{"formula": "Sc2BiAlO6", "sg": "P-6m2", "case": "at 16 GPa", "xc": "LDA", "orientationally averaged effective hole mass (harmonic average) [mₑ]": 0.990}
{"formula": "TaV3O8", "sg": "Cmmm", "case": "+1.6% biaxial strain in the (100) plane, other dimensions held", "xc": "PBEsol", "⟨dNN⟩ [Å]": 1.952, "minimum distance from Ta to its nearest neighbors [Å]": 2.001, "d_max from Ta to its first coordination shell [Å]": 2.005}
{"formula": "Ca3Hf3Cd2C2", "sg": "P-4m2", "case": "+1.5% biaxial strain in the (001) plane", "xc": "PBEsol", "calculated VBM–CBM gap [eV]": 0.00}
{"formula": "TaPtSe4", "sg": "P2/m", "xc": "PBE+D3(BJ)", "cell parameter a [Å]": 5.747, "lattice parameter b [Å]": 3.628, "c lattice constant [Å]": 6.252, "mass density [g/cm^3]": 8.813, "⟨dNN⟩ [Å]": 2.556, "lattice parameter β (conventional cell) [°]": 90.49}
{"formula": "TiMoSi2", "sg": "Pmm2", "xc": "PBE", "D(E) averaged from about 0.2 eV below to about 0.2 eV above EF [states/eV per atom]": 0.470, "Fermi velocity averaged over the Fermi surface [10⁵ m/s]": 5.115}
{"formula": "ordered Sn0.2Si0.3Ge0.5", "sg": "I-4m2", "case": "-2.4% uniaxial strain along [110]", "xc": "GFN1-xTB (tight binding)", "average volume per atom [Å3/atom]": 24.7}
{"formula": "Hf2AlB2", "sg": "Cmmm", "xc": "AM05", "remark": "doubtful: it includes the strain energy of another functional's geometry", "E_f [eV per atom]": -0.76}
{"formula": "C54 titanium disilicide", "case": "at 1.5 GPa", "xc": "PBE", "calculated VBM–CBM gap [eV]": 0.00, "lab value": "TiSi2 (face-centred orthorhombic, Fddd) at ambient pressure: band gap 0 eV (a metal, no gap)"}
{"formula": "ZnTiO3", "sg": "C2/m", "xc": "LAK", "remark": "doubtful: it includes the strain energy of another functional's geometry", "E_f [eV per atom]": -2.67, "lab value": "ZnTiO3 (R-3): formation enthalpy -309.1 kcal/mol (298 K)"}
{"formula": "TiMoSeTe3", "sg": "P3m1", "xc": "optB86b-vdW", "D(E) averaged from about 0.2 eV below to about 0.2 eV above EF [states/eV per atom]": 0.368}
{"formula": "BST50", "sg": "P4/mmm", "case": "-1.5% biaxial strain in the (110) plane", "xc": "PBEsol", "electron effective mass m* [mₑ]": 0.54}
{"formula": "NiTi2", "sg": "Fm-3m", "xc": "MACE-MPA-0 (machine-learned potential)", "average volume per atom [Å3/atom]": 16.2, "lab value": "NiTi2 (Fd-3m): volume 14.94 Å³/atom (diffraction)"}
{"formula": "AgCo", "sg": "P-6m2", "xc": "r²SCAN", "average volume per atom [Å3/atom]": 14.4}
{"formula": "MnFe2", "sg": "Cmme", "case": "+2.4% biaxial strain in the (100) plane", "xc": "PBEsol", "net magnetization [μB per atom]": 1.73}
{"formula": "MoSi2-type Hf2Cu", "sg": "I4/mmm", "case": "-0.8% biaxial strain in the (001) plane", "xc": "LDA+SOC", "D(E) averaged from about 0.2 eV below to about 0.2 eV above EF [states/eV per atom]": 0.514, "Fermi velocity averaged over the Fermi surface [10⁵ m/s]": 3.943}
{"formula": "Fe2PtNi", "sg": "P3m1", "xc": "PBE", "mass density [g/cm^3]": 11.71, "⟨dNN⟩ [Å]": 2.560, "cell parameter a [Å]": 2.651, "c lattice constant [Å]": 8.514, "Fe-site bond length averaged over the 12 nearest neighbours [Å]": 2.626}
{"formula": "ordered Hf0.5Zr0.5O2", "sg": "Cmmm", "xc": "GW (G0W0 from PBE)", "calculated minimum direct energy gap [eV]": 5.210}
{"formula": "sodium niobate", "sg": "R3m", "case": "-1.5% biaxial strain in the (0001) plane", "xc": "PBE+D3(BJ)-ATM+SOC", "calculated minimum direct energy gap [eV]": 3.290, "lab value": "unstrained NaNbO3 (Pbcm): smallest direct gap 4.45 eV (295 K, spectroscopic ellipsometry)"}
{"formula": "Y2Bi2Se3Te3", "sg": "Cm", "xc": "r²SCAN+D3(BJ)", "cell parameter a [Å]": 20.31, "lattice parameter b [Å]": 4.241, "c lattice constant [Å]": 7.336, "mass density [g/cm^3]": 6.436, "⟨dNN⟩ [Å]": 2.927, "lattice parameter β (conventional cell) [°]": 96.94}
{"formula": "SrCaTiO4", "sg": "I4mm", "case": "-2% biaxial strain in the (001) plane", "xc": "SevenNet-0 (machine-learned potential)", "average volume per atom [Å3/atom]": 13.0}
{"formula": "Pb2RuSnO6", "sg": "I4/m", "xc": "PBEsol", "average volume per atom [Å3/atom]": 12.9}
{"formula": "ReRu4Ir3", "sg": "P3m1", "case": "-3% biaxial strain in the (11-20) plane", "xc": "PBE", "D(E) averaged from about 0.2 eV below to about 0.2 eV above EF [states/eV per atom]": 0.711}
{"formula": "La2ScAlO6", "sg": "P4/mmm", "xc": "r²SCAN", "cell parameter a [Å]": 3.950, "c lattice constant [Å]": 7.762, "mass density [g/cm^3]": 6.113, "⟨dNN⟩ [Å]": 2.075}
{"formula": "CdFeSSe", "sg": "Cm", "xc": "PBEsol", "net magnetization [μB per atom]": 0.00}
{"formula": "yttrium orthoaluminate", "sg": "R-3", "case": "at 2 GPa", "xc": "PET-OMat-S (machine-learned potential)", "average volume per atom [Å3/atom]": 11.4, "lab value": "YAlO3 (P63/mmc) at ambient pressure: volume 12.34 Å³/atom (diffraction)"}
{"formula": "InAl2BSb4", "sg": "R3m", "xc": "PET-MAD-S 1.6 (machine-learned potential)", "Voigt–Reuss–Hill shear modulus [GPa]": 27.16, "E_Hill [GPa]": 69.56, "C11 [GPa]": 87.25, "C12 [GPa]": 31.41, "C13 [GPa]": 31.14, "C33 [GPa]": 118.0}
{"formula": "HfVSe4", "sg": "P4/mmm", "xc": "r²SCAN+rVV10", "remark": "doubtful", "D(E) averaged from about 0.2 eV below to about 0.2 eV above EF [states/eV per atom]": 0.199, "spin polarization near the Fermi level [%]": -5.28}
{"formula": "Ag2MgHgAs2S6", "sg": "P1", "case": "-1.5% uniaxial strain along [100]", "xc": "mBJ", "electron effective mass m* [mₑ]": 0.67}
{"formula": "Sr2HfZrO6", "sg": "I4/m", "case": "+1.6% biaxial strain in the (001) plane, other dimensions held", "xc": "r²SCAN", "E_strain [meV atom⁻¹]": 7.554, "average in-plane stress (σxx + σyy)/2 (tensile > 0) [GPa]": 5.293}
{"formula": "La2Mn3AuSi4", "sg": "P-4m2", "xc": "PET-OMat-S (machine-learned potential)", "E_f [eV per atom]": -0.57}
{"formula": "Al5PAs2Sb2", "sg": "R3m", "case": "on the lattice of Ga5PAs2Sb2", "xc": "r²SCAN", "⟨dNN⟩ [Å]": 2.478, "Al-site bond length averaged over the 4 nearest neighbours [Å]": 2.522}
{"formula": "rock-salt scandium nitride", "xc": "PBEsol", "E_f [eV per atom]": -2.12, "lab value": "formation enthalpy -285 kJ/mol, or -1.48 eV/atom (298 K)"}